According to HSE, WO3 (P4/nmm) has a calculated bandgap energy of 1.67 eV. As measured, WO3 (P21/c) has a band gap of 2.7 eV (n-type).
At the PBE+D3(BJ) level, HfTiBr6Cl2 (P2) shows a calculated bandgap energy of 1.79 eV.
According to GGA-PBEsol, the (10-11) surface of TiO2 (P3121) (7.8 Å film) has a calculated bandgap energy of 3.46 eV. Measurements on bulk TiO2 (phase not stated) find a band gap of 3.2 eV (pure).
According to HSE06@PBE, a free-standing 2D crystal of tin oxide SnO (Pmn2_1) (thickness of 4 layers) has a calculated bandgap energy of 2.31 eV. When SnO (P4/nmm) is measured, the optical gap is 4.2 eV (nanostructure, 1 layer, electron energy-loss onset).
At the HSE level, cubic SrTiO3 (Pm-3m) shows a calculated bandgap energy of 3.20 eV. When it is measured, the band gap is 3.25 eV (perovskite, ellipsometry).
According to GGA-PBE, the (100) facet of hafnium oxide HfO2 (P4_2/nmc) (film thickness 14.2 Å) has a calculated bandgap energy of 3.79 eV. When bulk HfO2 (phase not stated) is measured, the band gap is 6.0 eV.
At the GW (G0W0@PBE) level, B2PN (P-4m2) shows a calculated bandgap energy of 1.32 eV.
According to revPBE+D3, a free-standing 2D crystal of beta-GaS (thickness of 3 layers) has a calculated bandgap energy of 1.92 eV. Experimentally, GaS (beta-GaS, hexagonal layered, P63/mmc) has a band gap of 2.44 eV (few layers, 10.3 nm, spectroscopic imaging ellipsometry).
According to PBE0@PBE, Ta2O5 (Cmmm) has a calculated bandgap energy of 4.67 eV. Experiment gives Ta2O5 (phase not stated) a band gap of 4.2 eV (300 K).
At the HSE03 level, the (010) facet of scandium tantalum oxide ScTaO4 (C2/c) (film thickness 16.2 Å) shows a calculated bandgap energy of 4.89 eV.
At the HSE06@PBE level, a free-standing 2D crystal of In4Se3S (C2/m) (thickness of 2 layers) shows a calculated bandgap energy of 1.80 eV.
According to GGA-PBEsol, the (010) facet of diaspore (HAlO2) (Pnma) (film thickness 5.7 Å) has a calculated bandgap energy of 4.41 eV.
According to GGA-PBE, W2NbVO8 (Cmm2) has a calculated bandgap energy of 0.00 eV.
At the HSE level, orthorhombic CaH2(010) (film thickness 5.3 Å) shows a calculated bandgap energy of 3.94 eV.
At the GGA-PBE level, the (100) surface of SnGeO4 (I-4m2) (5.9 Å film) shows a calculated bandgap energy of 1.16 eV.
At the PBE0@PBE level, BiSb3Sn4O14 (R-3m) shows a calculated bandgap energy of 3.76 eV.
According to DFT-LDA, a sheet of SnPtSe4 (P2/m) (2 layers) has a calculated bandgap energy of 0.59 eV.
At the GGA-PBE level, the (11-20) facet of CuZn intermetallic (R-3m) (film thickness 3.9 Å) shows a calculated bandgap energy of 0.00 eV. In the lab, bulk CuZn (Pm-3m) shows a band gap of 0 eV (metallic, no gap).
According to GGA-PBEsol, a (110) surface slab of gallium nitride GaN (ca. 11 Å thick, outermost gallium exchanged for boron) has a calculated bandgap energy of 1.31 eV.
According to GGA-PBE, the (010) facet of iridium nickel germanide IrNiGe2 (P2_1/m) (film thickness 3.6 Å) has a calculated bandgap energy of 0.00 eV.
At the DFT-LDA level, SnSi2Ge3 (I-4m2) shows a calculated bandgap energy of 0.25 eV.
According to PBE+D3(BJ), the niobium tungsten molybdenum sulfide NbWMo2S8 (Pm) has a calculated bandgap energy of 0.00 eV.
According to HSE, In3PAs2(010) (Imm2) (film thickness 6.3 Å) has a calculated bandgap energy of 1.06 eV. Experimentally, bulk In3PAs2 (alloy, F-43m) has a band gap of 0.7 eV (0 K, transmission edge and photoluminescence).
According to HSE, a sheet of PbBr2 (R-3m) (5 layers) has a calculated bandgap energy of 3.41 eV. As measured, bulk PbBr2 (Pnma) has an optical gap of 3.93 eV (8 K, two-photon excitation spectroscopy).